Compound & Space group & System & experiment & Theory & Remark & Result \\
\hline
monoclinic Ni7 Sn3 & No. 12 & - & - & MACE-MPA-0 (machine-learned potential) & - & volume 13.5 Å³/atom \\
bcc SF6 & Im-3m & at 4 GPa & - & GW (G0W0@HSE06) & - & calculated band gap 13.36 eV \\
MAX-phase Ta$_2$GaC & - & +2% biaxial strain in the (0001) plane & - & DFT (LDA) & - & density of states within about 0.2 eV of the Fermi level 0.421 states/eV per atom \\
monoclinic C$_6$H$_2$Br$_4$ & No. 14 & - & - & rVV10 & - & formation energy -0.07 eV/atom \\
orthorhombic Co4 La1 Si1 & No. 65 & - & - & DFT-PBEsol & - & reflectance at 589 nm 58.14 %; refractive index at 589 nm 2.655; extinction coefficient at 589 nm 3.466; refractive index at 193 nm 1.552; extinction coefficient at 193 nm 1.885 \\
CoPtNi & P3m1 & - & - & DFT (LDA) & - & density of states within about 0.2 eV of the Fermi level 1.186 states/eV per atom; mean Fermi velocity 3.244 10⁵ m/s; spin polarisation near the Fermi level -69.30 %; largest spin moment on one atom 1.774 μB \\
V2B & I4/mcm & - & - & DFT (r2SCAN) & - & formation energy -0.60 eV/atom \\
monoclinic As1 Au1 O2 & No. 12 & - & - & DFT-PBEsol & - & formation energy -0.64 eV/atom \\
monoclinic C1 Cu1 N1 O1 & No. 8 & - & - & r2SCAN+rVV10 & doubtful & lattice constant a 6.358 Å \\
trigonal C3 Hf1 Mo1 Si1 & No. 156 & - & - & DFT (r2SCAN) & - & volume 13.0 Å³/atom \\
orthorhombic Cd1 Hg3 Mg1 Se5 & No. 44 & at 4.5 GPa & - & B3LYP & - & calculated band gap 1.13 eV \\
tetragonal Cd1 F6 Mg1 Tl2 & No. 123 & - & - & DFT (r2SCAN) & doubtful & hole mass (harmonic mean over directions) 0.902 m_e \\
ZrRuFeSn & P-43m & - & - & SevenNet-l3i5 (machine-learned potential) & - & volume 16.5 Å³/atom \\
orthorhombic Ni2 O3 Sr1 & No. 65 & - & - & PET-OMat-S (machine-learned potential) & without LO-TO splitting & highest zone-center phonon 597 cm-1 \\
orthorhombic palladium disulfide (PdS$_2$) & No. 58 & +1.2% biaxial strain in the (100) plane & unstrained PdS2 (Pbca): density 4.91 g/cm³ & DFT (r2SCAN) & - & lattice constant a 4.753 Å; lattice constant b 5.831 Å; lattice constant c 3.885 Å; density 5.261 g/cm³; mean distance to the nearest neighbour 2.169 Å; shortest distance from S to its first shell of neighbours 2.023 Å \\
orthorhombic Au1 Ba1 Sn1 & No. 47 & - & - & SG4 & - & volume 30.3 Å³/atom \\
fluorite-type purple plague & - & -1% biaxial strain in the (111) plane & unstrained AuAl2 (Fm-3m): volume 18.00 Å³/atom (diffraction) & SCAN & - & volume 17.5 Å³/atom \\
rhombohedral Al5 As3 In2 P4 & No. 160 & - & - & hybrid DFT (HSE06) & - & calculated smallest direct gap 1.937 eV \\
trigonal Ca3 Nb2 O9 Sr1 & No. 164 & - & - & hybrid DFT (HSE06) & doubtful: it includes the strain energy of another functional's geometry & formation energy -2.87 eV/atom \\
Zr6O3N & R3 & - & - & SevenNet-l3i5 (machine-learned potential) & - & volume 14.4 Å³/atom \\
orthorhombic Ir1 Ru5 Ta1 Ti1 & No. 25 & on the lattice of TiTaIrCo5 & - & DFT (LDA) & - & density of states within about 0.2 eV of the Fermi level 0.915 states/eV per atom \\
trigonal Al5 As4 In1 P2 & No. 156 & -0.5% biaxial strain in the (0001) plane & - & hybrid DFT (HSE06) & - & calculated smallest direct gap 2.054 eV; median energy of the optical transitions 5.419 eV; energy relative to the unstrained cell 0.729 meV/atom; mean in-plane stress, positive in tension -0.929 GPa \\
trigonal Hf2 S4 Te2 V1 & No. 156 & - & - & r2SCAN+D3(BJ) & - & volume 23.5 Å³/atom \\
tetragonal Ba1 Cd1 Ga2 Zn1 & No. 119 & - & - & PET-MAD-S 1.6 (machine-learned potential) & - & elastic constant C44 38.05 GPa; Poisson's ratio (Hill average) 0.256; longitudinal speed of sound in a polycrystal 3.633 km/s; transverse speed of sound in a polycrystal 2.080 km/s; elastic Debye temperature 240.4 K \\